Within r2SCAN meta-GGA, the (11-20) surface of ZnInAsSe (R3m) is found to have a surface formation energy of 0.45 J/m².
Within full matrix elements in PBEsol, on HSE06's bands, SrSn3S4 (R3m) (carriers: holes) is found to have a full-matrix-element hole mobility of 160 cm²/Vs.
Within r2SCAN+rVV10, tetragonal In₄SnBi₄ (I4/m) is found to have a spin polarization of the current (negative for minority spin) of 0.00 %, an RMS Fermi velocity vF,rms of 8.42 10⁵ m/s, a minimum plasma frequency over all directions of 6.04 eV, a ρλ figure of merit of 11.7 10⁻¹⁶ Ω m², a ρ0λ along the optimal transport axis of 11.5 10⁻¹⁶ Ω m² and a ρ × λ (worst-case axis) of 11.8 10⁻¹⁶ Ω m².
Within r2SCAN meta-GGA, mackinawite (FeS) (no spin) is found to have a V/N of 16.6 Å3/atom. When FeS (P4/nmm) is measured, the volume is 16.98 Å³/atom (diffraction).
rhombohedral Sc₃TaRu₃ (R3m) was studied in r2SCAN meta-GGA, where its net magnetic moment μ equals 0.00 Bohr magnetons per atom.
Within r2SCAN, from the optical spectrum, orthorhombic TiSnSb (Fddd) is found to have an ωp,intra of 3.27 eV.
LaY2Pd (Pnma) was studied in r2SCAN meta-GGA, where its D_calc equals 5.87 g/cm³, its formation energy with respect to competing phases equals 12 meV atom⁻¹, its cohesive energy per atom equals 4.53 eV atom⁻¹ and its total density of states (TDOS) at EF equals 0.73 per eV per atom.
ScAsS3 (P21/m) was studied in HSE06 hybrid DFT, where its calculated minimum direct energy gap equals 1.88 eV.